Simulation summary

Formula & Space group & Case & Method & Remark & Result & experimental value \\
\hline
tetragonal Cl5 Cr1 F1 La1 & I4mm & - & r2SCAN+rVV10 & doubtful & hole conductivity effective mass (directional harmonic mean) 3.491 m₀ & - \\
orthorhombic As1 Cu1 Se2 & Pnma & - & rVV10 & - & wavenumber of the lowest-lying optical phonon at the Brillouin zone centre (negative if imaginary) 23.71 cm⁻¹ & - \\
tetragonal Ga1 Nb1 O6 Sr2 & I4/m & - & N12 & - & calculated band-gap energy 3.4 eV & band gap = 3.8 eV (powder, diffuse reflectance) \\
tetragonal Ge2 Ni2 Pd1 Pt1 & P4mm & $\mathrm{Au_{Pd}}$, 1-in-4 replacement & r2SCAN+SOC & - & energy of substitution 1.5 eV & - \\
trigonal Al1 As2 In2 N1(11$\bar{2}$0) surface & P3m1 & d$_{slab}$ = 3.9 Å & r2SCAN+D3(BJ)-ATM & - & calculated band-gap energy 1.9 eV & - \\
tetragonal Co3 Ga1(100) surface & I4/mmm & d$_{slab}$ = 3.6 Å & r2SCAN+rVV10 & - & surface energy σ 2.2 J/m² & - \\
monoclinic As1 Cl1 Mg1 O4 Pb1 & C2/c & - & HSE03 & - & calculated band-gap energy 4.1 eV & - \\
monoclinic Al2 Au1 Zr2 & C2/m & $\mathrm{Pd_{Au}}$, doped with 8.33% palladium & r2SCAN+SOC & - & N(E) within ~0.4 eV of E$_{F}$ 0.581 states/eV per atom & - \\
orthorhombic Rh5 Sr2 Zn5 & Pmmm & neutral $\mathrm{V_{Rh}}$ (next to 3 Rh and 5 Zn), relative to the pure elements, supercell of 24 atoms & PBEsol & - & E$_{form}$ 1.3 eV & - \\
cubic P3 Ti4 & I$\bar{4}$3d & - & HSE06 & - & N(E) within ~0.4 eV of E$_{F}$ 0.504 states/eV per atom & - \\
tetragonal Fe3 Pt1(100) surface & I4/mmm & d$_{slab}$ = 5.5 Å & HSE06 & doubtful: the run may have ended in a false, metastable or unconverged electronic or spin state & vacuum work function 4.4 eV & - \\
monoclinic O10 Se1 Sn2 Te1 & C2 & - & PBEsol & doubtful & hole conductivity effective mass (directional harmonic mean) 2.538 m₀ & - \\